spinel CdAl2S4 in Fd-3m was studied in optB88-vdW, where its calculated minimum direct energy gap equals 2.457 eV. Experiment gives CdAl2S4 (tetragonal, I-4) a band gap of 4.2 eV (approximate).
Within revPBE, TaRuS4 in P21/c (remark: doubtful: it includes the strain energy of another functional's geometry) is found to have a formation energy from the elements of -0.36 eV per atom.
vacancy-ordered double perovskite Rb2TiCl6 in Fm-3m was studied in SCAN, where its formation energy from the elements equals -2.12 eV per atom. Measurements on Rb2TiCl6 (Fm-3m) find a formation enthalpy of -1767 kJ/mol.
Within PET-OMat-S (machine-learned potential), ordered In0.75Ga0.25N in P-43m is found to have a formation energy from the elements of -0.07 eV per atom.
SnGeSiN4 in Cm was studied in PET-OMat-S+D3(BJ) (machine-learned potential), where its atomic volume equals 10.5 Å³ per atom.
Within GGA-PBEsol, ScMnC2 in R-3m is found to have a N(E) within ~0.2 eV of EF of 0.494 states/eV per atom, a Fermi velocity averaged over the Fermi surface of 3.643 10⁵ m/s, a spin polarization around the Fermi energy of 31.17 % and a maximum local spin moment of 1.966 μB.
BiRuAl2O6 in R3 was studied in PET-OMat-S (machine-learned potential), where its atomic volume equals 10.8 Å³ per atom.
Within GGA-PBEsol, K2AuAs in Cmcm ((001) in-plane biaxial strain of +2%) (remark: without LO-TO splitting) is found to have a highest Γ-point phonon frequency of 211 1/cm.
Within MACE-MPA-0 (machine-learned potential), LuScGaAlO6 in Cm is found to have a bulk modulus of 121 GPa.
TiSnS4 in P3m1 (+2% biaxial strain in the (0001) plane) was studied in HSE, where its calculated minimum direct energy gap equals 1.130 eV.
Within PET-OMat-S (machine-learned potential), Ba2HfMnO6 in P4/mmm (remark: not the ground state) is found to have a lowest ω_opt(Γ) (< 0 if imaginary) of 94.37 1/cm.
Within PET-OMAD-S (machine-learned potential), GaB3N2As2 in P3m1 is found to have a bulk modulus of 169 GPa.
Within GGA-PBEsol, TiO2 in P42/nmc is found to have a lowest ω_opt(Γ) (< 0 if imaginary) of -101.9 1/cm, an ε∞ (isotropic average) of 8.083, a directionally averaged long-wavelength refractive index of 2.843 and an optical birefringence (extraordinary minus ordinary) of -0.447. When TiO2 (phase not stated) is measured, the refractive index is 2.72 (powder, at 589 nm, pigment) and the size of the birefringence is 0.287 (single crystal). When TiO2 (rutile, P42/mnm) is measured, the electronic permittivity is 7.
Within GGA-PBE, Cs3BiSbBr9 in P3m1 is found to have a me* of 0.44 mₑ.
wurtzite AlAs in P63mc was studied in GGA-PBEsol, where its bulk modulus equals 72 GPa. When AlAs (F-43m) is measured, the bulk modulus is 74 GPa (X-ray diffraction in a diamond anvil cell).
Within MACE-MPA-0 (machine-learned potential), ordered Hf0.75Zr0.25N in Cmmm ((001) in-plane biaxial strain of -0.75%) is found to have a strain energy of 1.932 meV per atom and an average in-plane stress (tensile positive) of -3.552 GPa.
Within PET-MAD-S 1.6 (machine-learned potential), GaAlAsSb in R3m ((10-10) in-plane biaxial strain of +1%) (remark: without LO-TO splitting) is found to have a highest Γ-point phonon frequency of 323 1/cm.
BaAl2PbO6 in P4/mmm was studied in RPBE, where its N(E) within ~0.2 eV of EF equals 0.502 states/eV per atom.
SnReSe4 in P-6m2 ((0001) in-plane biaxial strain of +0.8%) was studied in rev-vdW-DF2, where its N(E) within ~0.2 eV of EF equals 0.532 states/eV per atom, its strain energy equals 1.217 meV per atom and its average in-plane stress (tensile positive) equals 1.185 GPa.
Within GGA-PBEsol, ordered Sn0.5Ge0.5 in Pm (+2.25% shear deformation between [010] and [001]) is found to have a mean nearest-neighbour distance of 2.603 Å, a min. Ge–1NN distance of 2.479 Å and a longest center-to-vertex distance in the Ge coordination polyhedron of 2.668 Å.
AlGaZnO4 in R3m was studied in PBEsol+D3(BJ), where its atomic volume equals 10.2 Å³ per atom.
ZnO (uniaxial strain ε = +1% along [0001]) was studied in PBE0@PBE, where its calculated minimum direct energy gap equals 3.139 eV. Measurements on unstrained ZnO (hexagonal, P63mc) find a band gap of 3.3 eV.
Zr2CN in P4/mmm was studied in r²SCAN, where its N(E) within ~0.2 eV of EF equals 0.238 states/eV per atom and its Fermi velocity averaged over the Fermi surface equals 8.469 10⁵ m/s.
Within GGA-PBE, CsH2SbO4 in P21 is found to have an average of the 4 shortest interatomic distances from the Sb site of 1.913 Å.
Bi2S2ICl in Pmn21 was studied in r²SCAN, where its calculated minimum direct energy gap equals 2.315 eV.
Within GGA-PBE, cubic BN is found to have a G_Hill of 381.6 GPa, a Hill-averaged Young's modulus of 852.7 GPa, a C11 of 779.5 GPa, a C12 of 167.5 GPa and a C44 of 442.2 GPa. Experiment gives it a shear modulus of 410 GPa (zincblende, ceramic, resonance ultrasound spectroscopy with micromechanics correction), a Young's modulus of 833 GPa (zincblende), a C11 of 820 GPa (cubic, 298 K), a C12 of 190 GPa (cubic (c-BN)) and a C44 of 480 GPa (cubic).
Within r²SCAN, Si2CGe in Pm ((001) in-plane biaxial strain of -1.5%) is found to have a N(E) within ~0.4 eV of EF of 0.115 states/eV per atom.
Within GGA-PBEsol, K5CuSb2 in R-3m (+2.4% biaxial strain in the (0001) plane) is found to have a calculated band gap of 0.70 eV.
Within r2SCAN+rVV10, GaBNP in P3m1 (at 2 GPa) is found to have a N(E) within ~0.2 eV of EF of 0.142 states/eV per atom and a Fermi velocity averaged over the Fermi surface of 12.12 10⁵ m/s.
HfTi2VO8 in P2 ((010) in-plane biaxial strain of +0.8%) was studied in WC, where its calculated band gap equals 0.00 eV.
Within r²SCAN, AlB3N4 in P-43m (uniaxial strain ε = +3% along [111]) is found to have a calculated minimum direct energy gap of 4.044 eV.
AlSbO4 in P21 (at 1.5 GPa) was studied in PET-OMat-S (machine-learned potential), where its H − H(P3121) equals 45.87 meV per atom.